According to DFT-PBEsol, Bi5 In1 Mg6 (P1̄) has a volume of 27 Å³/atom. At the DFT-PBEsol level, Al2 C2 Fe1 Mo3 (Cm) shows a volume of 12 Å³/atom. According to PET-OMat-S (machine-learned potential), Sc1 W5 (C2/m) has a volume of 17 Å³/atom. At the DFT-r2SCAN level, Sr5CaSSe3Te2 (Cm) shows a volume of 32 Å³/atom. At the PET-OMat-S (machine-learned potential) level, Cr1 Ir2 Mn3 Ti6 (Amm2) shows a volume of 14 Å³/atom. At the SevenNet-0+D3(BJ) (machine-learned potential) level, I1 La1 Tl1 (P3̄m1) shows a volume of 36 Å³/atom. At the DFT-PBEsol level, Ag1 S2 Se2 Y5 (C2/m) shows a volume of 22 Å³/atom. According to PET-MAD-S 1.6 (machine-learned potential), rock salt indium(III) phosphide (Fm3̄m) has a volume of 21 Å³/atom. Experimentally, InP (F-43m) has a volume of 25.41 Å³/atom (diffraction). According to DFT-r2SCAN, C2 N2 Nb1 Ta3 (P6̄m2) has a volume of 11 Å³/atom. According to DFT-r2SCAN, Hf3 Pb1 (P6₃/mmc) has a volume of 22 Å³/atom. According to DFT-PBEsol, Cd2 Mg1 S3 Te1 Zn1 (Pm) has a volume of 25 Å³/atom. At the DFT-PBEsol level, Au4GaSnSb2 (I4/mmm) shows a volume of 22 Å³/atom.